DFT results

We ran RPBE on Cr₃MnSe₄ [P2/m] (+1.2% [100] uniaxial strain) and found that its magnetization M is 0.10 μB/atom. We ran r2SCAN+rVV10 on GaAlBi2 [P-4m2] and found that its cell volume per atom is 31.7 Å3/atom. When AsK₄SbZn [R3m] is calculated with PBE, the minimum optical phonon frequency ω_min at the Γ point (imaginary modes negative) is 29.81 cm-1. When zinc-blende AsGa [F-43m] (+4.5% shear deformation between [110] and [001]) is calculated with PBE (remark: without LO-TO splitting), the ω_max(Γ) is 258 cm-1. As measured, unstrained AsGa (F-43m) has a highest zone-centre phonon of 267.5 cm⁻¹ (zone-centre TO phonon). We ran r2SCAN on C15 CaAl2 [Fd-3m] and found that its density of states N(E) averaged over approximately E_F ± 0.2 eV is 0.408 states/eV per atom. When RuZr3Ni2Si3 [P3m1] is calculated with SevenNet-0 (machine-learned potential), the elastic modulus C44 is 39.64 GPa, the Poisson's ratio (Hill) is 0.417, the polycrystalline longitudinal sound velocity is 5.252 km/s, the aggregate shear-wave velocity V_S is 1.985 km/s and the θ_D from the mean sound velocity is 259.0 K. We ran revPBE on Au₂Ga₃Ir₂Sn₃ [Pm] and found that its density of states N(E) averaged over approximately E_F ± 0.2 eV is 0.277 states/eV per atom. When demicheleite-(Br) (BiBrS) [Pnma] is calculated with PBE+D3(BJ), the cell volume per atom is 26.8 Å3/atom. Experimentally, BiBrS (Pnma) has a volume of 26.00 Å³/atom (diffraction). We ran PBEsol on tetragonal BaO₃Ti [P4mm] ((100)-plane biaxial strain: +1%) and found that its cell volume per atom is 12.8 Å3/atom. When unstrained BaO3Ti (P4mm) is measured, the volume is 12.86 Å³/atom (diffraction). When GaHg₂ [P-62m] is calculated with SevenNet-l3i5 (machine-learned potential), the cell volume per atom is 24.9 Å3/atom. When W4Mo3N7 [P3m1] is calculated with PET-OMat-S (machine-learned potential), the minimum optical phonon frequency ω_min at the Γ point (imaginary modes negative) is 38.04 cm-1. When CNTi₂ [R-3m] ((0001)-plane biaxial strain: +2%) is calculated with GFN1-xTB (tight binding), the cell volume per atom is 9.7 Å3/atom. When zinc-blende AlP [F-43m] (at 3 GPa) is calculated with PBEsol, the calculated E_g^dir is 3.404 eV. When AlP (F-43m) at ambient pressure is measured, the smallest direct gap is 3.6 eV (298 K). We ran PBEsol on a nanosheet of Se₂Ti and found that its vacuum work function is 5.35 eV. We ran HSE03 on a nanosheet of BiInTe₃ (remark: doubtful) and found that its ionization potential is 5.57 eV. When PdAuSn8 [C222] (at 8 GPa) is calculated with PBEsol, the calculated band gap is 0.00 eV.